Calculated properties

An interstitial helium atom in MgHf4Nb6Sn4C8 (P2/m, No. 10) was studied in r²SCAN, where its single-atom helium binding energy in the host equals -0.57 eV and its excess volume of the cell with one added He atom over the pristine cell equals 4.8 Å^3.
In the lab, GeF2 (P212121) shows a volume of 16.73 Å³/atom (diffraction). Within r²SCAN+D4, GeF2 (Pnma) is found to have an average volume per atom of 15.8 Å³/atom.
The (110) surface of ZrNi4Sn (F-43m) was studied in r²SCAN, where its γ_surf equals 1.79 J/m².
The (11-20) surface of MgRh2Ge2 (P-3m1, No. 164) was studied in r²SCAN, where its r2SCAN-calculated energy of nondissociative adsorption of H2 equals -0.06 eV.
Ir8Zn4GaSi3 (Pm-3m, No. 221) was studied in r²SCAN, where its mass density equals 15.36 g cm⁻³, its signed distance to the hull of all other phases (positive above) equals 49 meV per atom, its atomization energy per atom equals 5.44 eV atom⁻¹ and its DOS at the Fermi level equals 0.17 per eV per atom.
Zn2BeSe3 (Cmc21, No. 36) was studied in r²SCAN, where its magnetic moment equals 0.00 μB/atom.
Within r²SCAN, Pt5Au4 (I4/mmm, No. 139) is found to have a G-modulus of 44 GPa and a Young's modulus of 124 GPa.
Cs2Nb3F9 (C2/m, No. 12) was studied in HSE, where its theoretical lowest direct bandgap equals 2.26 eV.
LiZn6RuMo16O56 (P1, No. 1) was studied in r²SCAN, where its formation energy from the elements equals -1.94 eV atom⁻¹.
Within r²SCAN, CaPbV2O8 (C2, No. 5) (element: O) is found to have an energy to create one oxygen vacancy on a crystal facet of -0.47 eV.
Within r²SCAN, SmAl4C3N (C2/m, No. 12) is found to have a mass density of 4.64 g cm⁻³ and a signed distance to the hull of all other phases (positive above) of 34 meV per atom.
HgZn3Te4 (P-43m) was studied in r²SCAN+rVV10, where its formation energy from the elements equals -0.43 eV atom⁻¹.
K3Sr16Sm5SbAsS22 (P1, No. 1) was studied in r²SCAN+rVV10, where its formation energy from the elements equals -2.31 eV atom⁻¹.
Ti4PdZnGa10 (P4/mmm, No. 123) was studied in r²SCAN, where its theoretical band gap Eg equals 0.00 eV.
Within r²SCAN+U, the (001) surface of Cu2MgMn2O6 (C2/m, No. 12) (on: cation) is found to have an E_ads(CO) on a metal or metalloid ion of -1.94 eV, an E_ads(H2O) on a metal or metalloid ion of -1.17 eV and a ΔΔE_ads(CO − H2O) at a metal/metalloid ion site of -0.76 eV.
CaIr2SiAs (P4/nmm) was studied in r²SCAN, where its magnetic moment equals 0.00 μB/atom.
Within r²SCAN, against HSE06's band edges, lithium replacing zinc in ordered Cd0.25Zn0.75O (P3m1, No. 156) is found to have a min(ET − EV, EC − ET) for the deepest defect level of 0.17 eV and an acceptor transition level relative to the valence band maximum of 0.17 eV.
NaAlSiSe4 (I-4, No. 82) was studied in r²SCAN, where its vertical energy gap from the conduction band edge to the next band up equals 1.03 eV, its minimum energy spacing between the highest and second-highest valence bands near the band edge equals 0.00 eV, its minimum eigenvalue of the hole effective-mass tensor equals 1.23 m0, its largest principal effective mass of holes equals 2.17 m0, its splitting between the spin-up and spin-down valence band maxima equals 0.00 eV and its separation ΔE between the top valence band and the next lower band at the hole band edge equals 0.19 eV.
Within r²SCAN+rVV10, RbSb (P212121, No. 19) is found to have a G-modulus of 6 GPa and a Young's modulus of 16 GPa.
Within r²SCAN+rVV10, Th2Pt2PbSn (P-4m2, No. 115) is found to have an incompressibility of 118 GPa.
Within r²SCAN+rVV10, the (21-34) surface of ordered SnSe0.5S0.5 (R3m, No. 160) is found to have a γ_surf of 0.35 J/m².
Within AMSET (on r²SCAN's bands), PtAsP (P213, No. 198) (light: sun, lifetime: 1, gap: HSE06, bands: semilocal) is found to have an electron mobility in the cell of 1934.1 cm2/V·s and a μp in the cell of 1484.0 cm2/V·s.
Within r²SCAN+rVV10, Hf2Bi (I4/mmm) is found to have a theoretical band gap Eg of 0.00 eV.
Within r²SCAN, the (01-12) surface of Y2WIr3 (R-3m, No. 166) is found to have a γ_surf of 2.09 J/m².